Calculations on Mn2PtGa in Pmmm, orthorhombic (+1% uniaxial deformation along [010]) with DFT (PBEsol) yield a volume of 13.6 Å³/atom.
With DFT (PBE), we obtain for SrAl2HfO6 in P4/mmm, tetragonal (under 6 GPa pressure) a volume of 10.0 Å³/atom.
Calculations on MnBi2Te4 in R-3m, rhombohedral with vdW-DF2 yield a volume of 36.1 Å³/atom. In experiments on it, the volume is 31.69 Å³/atom (diffraction).
With PBE+D3(BJ), we obtain for HfSnS2Se2 in P2/m, monoclinic (under biaxial strain of +3% in the (100) plane) a volume of 24.4 Å³/atom.
Calculations on rocksalt ScS with DFT (r2SCAN) yield a volume of 17.7 Å³/atom. Experiment gives it a volume of 17.23 Å³/atom (diffraction).
Calculations on Si2N2O in Cmc21 (-2.4% biaxial strain in the (001) plane) with PET-OMat-S (machine-learned potential) yield a volume of 11.6 Å³/atom. Measurements on unstrained Si2N2O (Cmc21) find a volume of 11.82 Å³/atom (diffraction).
Calculations on CaGa2Sb2 in R-3m, rhombohedral with PET-MAD-S 1.6 (machine-learned potential) yield a volume of 28.0 Å³/atom.
Calculations on CaPbTi2O6 in P4/mmm, tetragonal (under 8 GPa pressure) with CHGNet 0.3.0 (machine-learned potential) yield a volume of 11.6 Å³/atom.
With PET-MAD-S 1.6 (machine-learned potential), we obtain for ordered Sn0.25Si0.25Ge0.5 in R3m, rhombohedral (under biaxial strain of -1% in the (0001) plane) a volume of 24.7 Å³/atom.
With PBE+U, we obtain for NaGdCu2F8 in I422, tetragonal a volume of 13.3 Å³/atom.
With DFT (PBE), we obtain for Tm3V2Ga6 in Pmmn, orthorhombic a volume of 18.9 Å³/atom.
With DFT (PBE), we obtain for YPdInO4 in I4mm, tetragonal a volume of 12.9 Å³/atom.
With SevenNet-l3i5 (machine-learned potential), we obtain for Ag3Cu2Cl5 in C2/m a volume of 24.2 Å³/atom.
Calculations on PbRu3O8 in C2/m, monoclinic (-3% uniaxial deformation along [001]) with DFT (PBEsol) yield a volume of 11.3 Å³/atom.
Calculations on LiMn4O8 in R-3m with DFT (PBEsol) yield a volume of 10.5 Å³/atom. Experimentally, LiMn4O8 (P213) has a volume of 10.42 Å³/atom (293 K, diffraction).
With vdW-DF, we obtain for ScPb2TaO6 in Amm2, orthorhombic a volume of 14.7 Å³/atom.
Calculations on Sb4SeTe5 in Cm with rev-vdW-DF2 yield a volume of 31.8 Å³/atom.
Calculations on ordered Cd0.5Hg0.5S in R3m, rhombohedral (under biaxial strain of -1.2% in the (0001) plane) with PET-OMAD-S (machine-learned potential) yield a volume of 24.7 Å³/atom.
With DFT (PBE), we obtain for CrN in I4/mmm, tetragonal a volume of 8.8 Å³/atom. Measurements on CrN (Fm-3m) find a volume of 8.92 Å³/atom (diffraction).
With DFT (PBEsol), we obtain for ScTaO4 in Pc, monoclinic (under 3 GPa pressure) a volume of 10.6 Å³/atom.
Calculations on ordered AlP0.5As0.5 in Pmn2_1, orthorhombic with PBEsol+D3(BJ) yield a volume of 21.2 Å³/atom.
With PET-OMAD-S+D3(BJ) (machine-learned potential), we obtain for chalcopyrite AgAlSe2 in I-42d, tetragonal (under biaxial strain of -3% in the (100) plane) a volume of 22.9 Å³/atom. In experiments on unstrained AgAlSe2 (I-42d), the volume is 23.83 Å³/atom (diffraction).
With SevenNet-l3i5 (machine-learned potential), we obtain for K2SnCl6 in Fm-3m a volume of 29.8 Å³/atom. When K2SnCl6 (Fm-3m) is measured, the volume is 27.64 Å³/atom (diffraction).
With DFT (PBEsol), we obtain for Ge4Si3 in R3m, rhombohedral a volume of 21.5 Å³/atom.
With DFT (r2SCAN), we obtain for ZrTiV2Co4Si4 in Pm (-1% biaxial strain in the (001) plane) a volume of 12.6 Å³/atom.
Calculations on YNi2Al3 in P6/mmm (-1.5% biaxial strain in the (11-20) plane) with PET-OMat-S (machine-learned potential) yield a volume of 15.6 Å³/atom.
Calculations on SnCd2S3 in I4/mmm, tetragonal with DFT (PBEsol) yield a volume of 21.0 Å³/atom.
Calculations on HfWSi in P3m1, trigonal with WC yield a volume of 17.5 Å³/atom.
Calculations on RuNiAl3 in I4mm, tetragonal (under 2.5 GPa pressure) with DFT (PBE) yield a volume of 13.2 Å³/atom.
With DFT (PBEsol), we obtain for Sr2RuNbO6 in P4/mmm, tetragonal (+2% uniaxial deformation along [001]) a volume of 12.6 Å³/atom.
Calculations on ordered ZnSe0.5S0.5 in P6_3mc, hexagonal with SevenNet-0 (machine-learned potential) yield a volume of 21.9 Å³/atom.
Calculations on ordered PtIn1.25Ga0.75 in P-43m, cubic with DFT (PBEsol) yield a volume of 20.0 Å³/atom.